With r²SCAN+U, we obtain for NiFeO5P (space group C2/c, No. 15) a calculated band gap of 2.11 eV. Calculations on Lu2RbF7 (space group Pmmn, No. 59) with HSE06 hybrid DFT yield a calculated band gap of 9.18 eV. With HSEsol, we obtain for InMgPTe (space group I212121, No. 24) a calculated band gap of 1.70 eV. With HSE06 hybrid DFT, we obtain for SnInTlS4 (space group Pmma, No. 51) a calculated band gap of 1.97 eV. As measured, SnInTlS4 (hexagonal) has a band gap of 1.8 eV. Calculations on BaBiO2Cl (space group Cmmm) with HSE06 hybrid DFT yield a calculated band gap of 3.79 eV. As measured, BaBiO2Cl (Cmcm) has a band gap of 3.71 eV (powder, UV-vis diffuse reflectance). Calculations on W3UB6 (space group P-6m2, No. 187) with r2SCAN meta-GGA yield a calculated band gap of 0.00 eV. With HSE06 hybrid DFT, we obtain for NbCuLiBr7 (space group P1, No. 1) a calculated band gap of 1.19 eV. With r2SCAN meta-GGA, we obtain for Ga2Au2Na (space group Pmmn, No. 59) (spin polarization neglected) a calculated band gap of 0.00 eV.